GaAl2P3 [Imm2] / r2SCAN / volume 20.4 Å³/atom
rhombohedral ZnGeN₂ (zinc germanium dinitride) [R3m, No. 160] / PBE / volume 12.0 Å³/atom [expt.: ZnGeN2 (Pna21): volume = 11.40 Å³/atom (diffraction)]
Ge3SiO8 [P2], -1% biaxial strain in the (001) plane / PBE / electron effective mass 0.26 m_e
orthorhombic MoWSe₂Te₂ [Imm2, No. 44] / PBE / electron effective mass 0.50 m_e
YCuOS [Pmm2] / PBEsol / formation energy -1.77 eV/atom
AlN [P63mc], on the lattice of NbN / r2SCAN (remark: without LO-TO splitting) / highest zone-center phonon 706 cm-1 [expt.: AlN (F-43m): highest zone-centre phonon = 646 cm⁻¹ (film, infrared spectroscopic ellipsometry)]
hexagonal AgNi [P-6m2, No. 187] / revPBE / elastic Debye temperature 295.9 K
orthorhombic Ga₉Co₃Lu₂ [Cmcm, No. 63] / PBE / magnetic moment 0.00 μB/atom
cubic V₄C₃N [Pm-3m, No. 221] / r2SCAN / density of states within about 0.2 eV of the Fermi level 0.589 states/eV per atom
fluorite-type platinum dialuminide / PBEsol / density 8.034 g/cm³ / mean distance to the nearest neighbour 2.557 Å / lattice constant a 5.905 Å / mean distance from the Al site to its 4 nearest neighbours 2.557 Å [expt.: density = 7.963 g/cm³ (X-ray), a = 5.921 Å (CaF2 type)]
GdPt2P2 [P4/nmm] / PBE+U / lattice constant a 4.316 Å / lattice constant c 9.410 Å
hexagonal Co₆NbW [P-6m2, No. 187] / PET-OMat-S (machine-learned potential) / volume 11.8 Å³/atom
monoclinic SnGe₆Si [Cm, No. 8] / PBEsol / density of states within about 0.2 eV of the Fermi level 0.043 states/eV per atom
SnGeSSe, free-standing 2D crystal, +1% uniaxial strain along a shortest lattice vector / PBEsol / ionization potential 4.68 eV
In2AlBN4 [Cm] / PET-OMAD-S (machine-learned potential) / volume 11.5 Å³/atom
AlCNi3 [Pm-3m] / PBE / density of states within about 0.2 eV of the Fermi level 0.426 states/eV per atom
tetragonal In₂O₂Te [I4/mmm, No. 139] / PBE / volume 18.3 Å³/atom
monoclinic SnGeSi₄O₁₂ [C2, No. 5], +2% biaxial strain in the (001) plane, other dimensions held / revPBE+D3 / hole mass (harmonic mean over directions) 3.211 m_e
triclinic GaSiGe₂ [P1, No. 1], P1 order with 62% unlike pairs / LDA (remark: doubtful) / density of states within about 0.4 eV of the Fermi level 0.343 states/eV per atom
Pb2ZrSnO6 [P4mm], +0.5% biaxial strain in the (110) plane / PBEsol / calculated smallest direct gap 2.608 eV
cubic LiRb₃O₂ [Pn-3m, No. 224] / MACE-MPA-0 (machine-learned potential) / formation energy -0.94 eV/atom
rhombohedral Al₂Ga₃P₅ [R3m, No. 160] / PET-OMAD-S (machine-learned potential) / formation energy -0.47 eV/atom
face-centered cubic niobium metal / rev-vdW-DF2 / volume 18.6 Å³/atom [expt.: Nb (Im-3m): volume = 18.07 Å³/atom (diffraction)]
B2 RuV [Pm-3m, No. 221], -1% biaxial strain in the (001) plane / PBE (remark: without LO-TO splitting) / highest zone-center phonon 84 cm-1
Mg2ZnO3 [P-3m1] / r2SCAN / lowest optical phonon at the zone centre (negative if imaginary) 142.3 cm⁻¹ / mean electronic relative permittivity 3.457 / long-wavelength refractive index (mean over directions) 1.859 / birefringence (extraordinary less ordinary index) -0.019
3C-germanium carbide / GW (G₀W₀@PBE) / calculated band gap 2.28 eV
trigonal Si₃C₂Ge [P3m1, No. 156] / PET-OMat-S (machine-learned potential) / shear modulus (Hill average) 53.18 GPa / Young's modulus (Hill average) 140.8 GPa / elastic constant C11 210.2 GPa / elastic constant C12 75.86 GPa / elastic constant C13 101.1 GPa / elastic constant C33 231.8 GPa
rhombohedral AlInO₃ [R3c, No. 161], -0.5% biaxial strain in the (10-10) plane / HSE06@PBE / calculated band gap 3.82 eV
1T-TaSe2 [P-3m1] / PBE+D3(BJ) (remark: without LO-TO splitting) / highest zone-center phonon 268 cm-1
hexagonal MoTiSe₄ [P-6m2, No. 187], at 6 GPa / rev-vdW-DF2 / lattice constant a 3.312 Å / lattice constant c 12.07 Å / density 6.660 g/cm³ / mean distance to the nearest neighbour 2.520 Å / mean distance from the Se site to its 3 nearest neighbours 2.520 Å
tetragonal Al₃SbAs₂ [I-4m2, No. 119] / PBE+D3(BJ) / lowest optical phonon at the zone centre (negative if imaginary) 67.65 cm⁻¹
tetragonal PVO₄ [I4₁/a, No. 88] / HSE06 (remark: doubtful) / calculated band gap 1.97 eV